Task: estimate the DFT-r2SCAN result for a neutral Al interstitial in CaAu8Al4 in C2/m (26-atom cell, from the pure elements).
Answer: formation energy 0.52 eV

Q: What does r2SCAN+D4 give for Ga at the Cd position (Ga_Cd) (site 5 of 6) in monoclinic Cd₆Se₅Te in Pm, monoclinic (1 in 12) (remark: doubtful: it includes the strain energy of another functional's geometry)?
A: The substitution energy is 1.07 eV.

Q: What does DFT-r2SCAN give for Y2IrRh3Ge4 in P-4m2?
A: The lattice constant a is 4.115 Å and the lattice constant c is 10.30 Å.

Q: What does r2SCAN+SOC give for the (10-10) surface of AuCu5 in P-62m (3.9 Å film) (remark: doubtful)?
A: The density of states within about 0.2 eV of the Fermi level is 0.327 states/eV per atom.

Task: estimate the DFT-r2SCAN result for Sr at the Yb position (Sr_Yb) in hexagonal MgYbGa₄ in P6̄m2, hexagonal (1 in 6).
Answer: lattice constant a 4.366 Å, lattice constant c 7.003 Å, mean distance from the doped site to its 14 nearest neighbours 3.221 Å and change in volume per atom 1.768 %

Q: What does HISS give for an atomically thin sheet of monoclinic TiV₂Se₆ in C2/m, monoclinic (1 layer) (remark: doubtful: this k-mesh is coarse for a metal)?
A: The work function is 6.20 eV.

Task: estimate the DFT-HSE06 result for the (101̄0) surface of delta-Pd₂Al₃ (14.6 Å film).
Answer: density of states within about 0.2 eV of the Fermi level 0.232 states/eV per atom

Experiment gives ScPd (Pm-3m) a formation enthalpy of -179 kJ/mol.
Task: estimate the DFT (LDA) result for orthorhombic ScPd in Cmcm, orthorhombic (remark: doubtful: it includes the strain energy of another functional's geometry).
Answer: formation energy -0.85 eV/atom

Q: What does HSE06+D3 give for an atomically thin sheet of monoclinic Hf₃S₄SeTe in Cm, monoclinic (1 layer)?
A: The cleavage energy is 0.23 J/m2.

Q: What does DFT-r2SCAN give for the (112̄0) surface of hexagonal KYO₂ in P6₃/mmc, hexagonal (8.6 Å film)?
A: The ionization potential is 3.26 eV.

Task: estimate the DFT-r2SCAN result for the (1 1 0) surface of tetragonal Sc₄RuAg₃ in P4/mmm, tetragonal (9.2 Å film).
Answer: work function 3.67 eV

Task: estimate the LDA (VWN) result for PbFCl-type BaFI.
Answer: computed band gap 3.70 eV